DFT results

When La6Pd13Zn4 (space group Im-3m) is calculated with r²SCAN (remark: metallic, and in good metals electrons carry most of the heat), the Wiedemann–Franz estimate of κe at T = 300 K is 17 W/(m·K), the Pugh's ratio B/G is 2.92, the longitudinal speed of sound is 4.14 km/s, the vt is 2.01 km/s, the Debye sound velocity vD is 2.26 km/s, the Debye temperature is 248 K and the minimum lattice thermal conductivity is 0.62 W/(m·K).
When TiVW (space group P3m1) is calculated with r²SCAN (remark: metallic, and in good metals electrons carry most of the heat), the Wiedemann–Franz estimate of κe at T = 300 K is 24 W/(m·K), the Pugh's ratio B/G is 2.48, the longitudinal speed of sound is 5.17 km/s, the vt is 2.65 km/s, the Debye sound velocity vD is 2.96 km/s, the Debye temperature is 355 K and the minimum lattice thermal conductivity is 0.94 W/(m·K).
When Sc2SiSe (space group P4/mmm) is calculated with r²SCAN (remark: metallic, and in good metals electrons carry most of the heat), the Wiedemann–Franz estimate of κe at T = 300 K is 38 W/(m·K), the Pugh's ratio B/G is 1.70, the longitudinal speed of sound is 6.17 km/s, the vt is 3.54 km/s, the Debye sound velocity vD is 3.94 km/s, the Debye temperature is 429 K and the minimum lattice thermal conductivity is 0.99 W/(m·K).
We ran r²SCAN on CaPdAl6 (space group P4/mmm) (remark: metallic, and in good metals electrons carry most of the heat) and found that its Wiedemann–Franz estimate of κe at T = 300 K is 61 W/(m·K), its Pugh's ratio B/G is 1.93, its longitudinal speed of sound is 6.43 km/s, its vt is 3.56 km/s, its Debye sound velocity vD is 3.97 km/s, its Debye temperature is 440 K and its minimum lattice thermal conductivity is 1.0 W/(m·K).
We ran r²SCAN on Co7NiSi16 (space group Fm-3m) (remark: metallic, and in good metals electrons carry most of the heat) and found that its Wiedemann–Franz estimate of κe at T = 300 K is 79 W/(m·K), its Pugh's ratio B/G is 2.41, its longitudinal speed of sound is 7.75 km/s, its vt is 4.00 km/s, its Debye sound velocity vD is 4.48 km/s, its Debye temperature is 574 K and its minimum lattice thermal conductivity is 1.6 W/(m·K).
We ran r²SCAN on HfZrO (space group P2_1/c) (remark: metallic, and in good metals electrons carry most of the heat) and found that its Wiedemann–Franz estimate of κe at T = 300 K is 17 W/(m·K), its Pugh's ratio B/G is 1.68, its longitudinal speed of sound is 5.59 km/s, its vt is 3.22 km/s, its Debye sound velocity vD is 3.57 km/s, its Debye temperature is 426 K and its minimum lattice thermal conductivity is 1.1 W/(m·K).
We ran r²SCAN on LaNiSn2 (space group Cmcm) (remark: metallic, and in good metals electrons carry most of the heat) and found that its Wiedemann–Franz estimate of κe at T = 300 K is 28 W/(m·K), its Pugh's ratio B/G is 2.12, its longitudinal speed of sound is 4.19 km/s, its vt is 2.26 km/s, its Debye sound velocity vD is 2.52 km/s, its Debye temperature is 261 K and its minimum lattice thermal conductivity is 0.59 W/(m·K). Experiment gives it a Debye temperature of 258 K (calorimetric, low-temperature heat capacity).
When Hf2PdAg3 (space group P4mm) is calculated with r²SCAN (remark: metallic, and in good metals electrons carry most of the heat), the Wiedemann–Franz estimate of κe at T = 300 K is 18 W/(m·K), the Pugh's ratio B/G is 2.86, the longitudinal speed of sound is 4.15 km/s, the vt is 2.02 km/s, the Debye sound velocity vD is 2.27 km/s, the Debye temperature is 258 K and the minimum lattice thermal conductivity is 0.66 W/(m·K).